{"compound": "rhombohedral MgBiO3(11-20) surface", "space_group": "R-3", "system": "film thickness 8.4 Å", "method": "r2SCAN+D3(BJ)-ATM", "computed band gap [eV]": 1.32}
{"compound": "Ga2SSe2", "space_group": "Cm", "system": "(010) surface, 11.3 Å film", "method": "DFT (PBEsol)", "ionization energy [eV]": 5.89}
{"compound": "triclinic In5Ga2As7", "space_group": "P1", "system": "neutral antisite In on the As sublattice (In(As)) (site 4 of 7), 28-atom supercell, referenced to the pure elements", "method": "TM", "remark": "doubtful: it includes the strain energy of another functional's geometry", "formation enthalpy [eV]": 2.23}
{"compound": "Pb2MoO5", "space_group": "C2/m", "measured": "band gap 4.25 eV (single crystal, optical absorption edge)", "method": "DFT-LDA", "computed widest gap in the density of states around E_F [eV]": 2.962, "computed occupied-unoccupied gap [eV]": 2.962}
{"compound": "Pt4Ni4Ga", "space_group": "I4/mmm", "method": "r2SCAN meta-GGA", "remark": "doubtful; without LO-TO splitting", "maximum zone-center phonon frequency (no LO-TO splitting) [cm^-1]": 251}
{"compound": "orthorhombic TiPt5(100) surface", "space_group": "Cmmm", "system": "film thickness 5.8 Å", "method": "HSE06 hybrid DFT", "electronic density of states near the Fermi level (within about 0.2 eV) [states/eV per atom]": 0.431}
{"compound": "trigonal Ca2Ni3CuSi2", "space_group": "P3m1", "system": "neutral Si monovacancy (V(Si)) (next to 3 Cu and 3 Ni), periodic cell with 32 atoms", "method": "HISS", "electronic density of states near the Fermi level (within about 0.4 eV) [states/eV per atom]": 0.355}
{"compound": "MgSc4C2S", "space_group": "P-6m2", "system": "(11-20) surface, 5.0 Å film", "method": "r2SCAN+D3(BJ)", "electronic density of states near the Fermi level (within about 0.2 eV) [states/eV per atom]": 0.587}
{"compound": "tetragonal Sc5SiS4", "space_group": "I4/m", "method": "MACE-MPA-0 (machine-learned potential)", "formation energy [eV atom⁻¹]": -1.67}
{"compound": "tetragonal MgPt6Sn", "space_group": "P4/mmm", "system": "neutral antisite Pt on the Sn sublattice (Pt(Sn)), 32-atom supercell, referenced to the pure elements", "method": "mBEEF", "remark": "doubtful: it includes the strain energy of another functional's geometry", "formation enthalpy [eV]": 2.59}
{"compound": "tetragonal YScRuAg", "space_group": "P4mm", "method": "PET-OMat-S (machine-learned potential)", "bulk elastic modulus [GPa]": 84}
{"compound": "monoclinic ordered TlBr0.8I0.2(100) surface", "space_group": "C2/m", "system": "film thickness 20.3 Å", "method": "HSE06 hybrid DFT", "mean NN distance [Å]": 3.253, "vertical distance between the film's topmost and bottommost nuclei [Å]": 18.99, "minimum distance between any two atoms [Å]": 3.056}
{"compound": "tetragonal Ca2GaBi4", "space_group": "I4/mmm", "system": "neutral Bi monovacancy (V(Bi)), periodic cell with 28 atoms", "method": "HSE06 hybrid DFT", "electronic density of states near the Fermi level (within about 0.4 eV) [states/eV per atom]": 0.329}
{"compound": "triclinic AuCuSn2", "space_group": "P-1", "method": "r2SCAN meta-GGA", "lattice parameter a [Å]": 4.267, "unit cell dimension b [Å]": 5.259, "c [Å]": 11.26}
{"compound": "monoclinic Ta4Ru5Co", "space_group": "C2/m", "method": "PET-OMat-S (machine-learned potential)", "formation energy [eV atom⁻¹]": -0.30}
{"compound": "tetragonal Y5RuIr4(110) surface", "space_group": "P4/mmm", "system": "film thickness 9.6 Å", "method": "r2SCAN meta-GGA", "remark": "doubtful", "electronic density of states near the Fermi level (within about 0.2 eV) [states/eV per atom]": 0.536}
{"compound": "monoclinic LaPtGe3", "space_group": "P2/m", "system": "Al-on-Ge substitution (Al(Ge)) (site 2 of 3), 16.7% Al substitution", "method": "r2SCAN meta-GGA", "lattice parameter a [Å]": 4.303, "unit cell dimension b [Å]": 4.302, "c [Å]": 11.57, "average bond length at the dopant site (5 nearest neighbors) [Å]": 2.663, "relative change in volume per atom [%]": 0.202}
{"compound": "MgZr4InC2", "space_group": "P-6m2", "system": "Zn substituting for In, 1 in 4", "method": "r2SCAN meta-GGA", "energy of substitution [eV]": 1.04}
{"compound": "trigonal SrRu2O6", "space_group": "P-31m", "system": "Os-on-Ru substitution (Os(Ru)), 1 in every 6 substituted", "method": "DFT (PBEsol)", "computed occupied-unoccupied gap [eV]": 0.000}
{"compound": "monoclinic PtPdIn", "space_group": "C2/m", "system": "neutral Pt monovacancy (V(Pt)) (next to 6 In, 4 Pd and 2 Pt), periodic cell with 36 atoms", "method": "vdW-DF", "electronic density of states near the Fermi level (within about 0.4 eV) [states/eV per atom]": 0.368}
{"compound": "trigonal PtAg(10-11) surface", "space_group": "P-3m1", "system": "film thickness 9.3 Å", "method": "HSE06 hybrid DFT", "remark": "doubtful: it includes the strain energy of another functional's geometry", "surface energy γ [J m⁻²]": 1.41}
{"compound": "triclinic Cs2AlGaC4O12", "space_group": "P-1", "method": "MACE-MPA-0 (machine-learned potential)", "G_H [GPa]": 25.00, "VRH-averaged elastic modulus E [GPa]": 64.78, "maximum phonon frequency at Γ (simulation cell) [cm^-1]": 1513, "mixing energy relative to CsAlC2O6 and CsGaC2O6 in the R-3 structure [meV/atom]": 0.443, "ν_VRH": 0.296, "polycrystalline longitudinal sound velocity [km s⁻¹]": 4.902}
{"compound": "tetragonal VPt(110) surface", "space_group": "P4/mmm", "system": "film thickness 17.0 Å", "method": "HSE06 hybrid DFT", "electronic density of states near the Fermi level (within about 0.2 eV) [states/eV per atom]": 0.638}
{"compound": "NaCrF6", "space_group": "Fm-3m", "method": "r2SCAN+rVV10", "spin polarization near E_F [%]": 100, "highest spin moment of any atom [μ_B]": 0.981}
{"compound": "orthorhombic ordered AgTe0.5S0.5(100) surface", "space_group": "Cmc21", "system": "film thickness 4.4 Å", "method": "DFT (PBEsol)", "ionization energy [eV]": 4.90}
{"compound": "zircon-type ScVO4", "space_group": "I41/amd", "system": "Pb substituting for Sc, 12.5% Pb", "method": "AM05", "net magnetic moment of the simulation cell (spin only) [μ_B]": 1, "highest spin moment of any atom [μ_B]": 0.258}
{"compound": "CsRbTeF6", "space_group": "P3", "system": "neutral F vacancy (4-fold site), 27-atom cell", "method": "r2SCAN meta-GGA", "net magnetic moment of the simulation cell (spin only) [μ_B]": 1, "highest spin moment of any atom [μ_B]": 0.233}
{"compound": "monoclinic Mg7In2Ga2", "space_group": "C2/m", "method": "PET-OMat-S (machine-learned potential)", "average volume per atom [Å³ per atom]": 22.3}
{"compound": "monoclinic ordered Sn0.5Ge0.25Si0.25(010) surface", "space_group": "Pm", "system": "H-capped slab of thickness 10.6 Å", "method": "HSE06 hybrid DFT", "computed band gap [eV]": 1.50}
{"compound": "tetragonal TaCu3Zn2", "space_group": "P4/mmm", "system": "neutral antisite Cu on the Ta sublattice (Cu(Ta)), 24-atom supercell, referenced to the pure elements", "method": "DFT (PBEsol)", "remark": "doubtful", "formation enthalpy [eV]": 0.88}
{"compound": "Sc4In3AlN8", "space_group": "Pm", "system": "neutral N interstitial, 32-atom cell, from the pure elements", "method": "r2SCAN meta-GGA", "formation enthalpy [eV]": 3.19}
{"compound": "PdAg4Zn5", "space_group": "P4/mmm", "system": "(101) surface, 6.0 Å film", "method": "DFT-LDA", "workfunction [eV]": 3.92}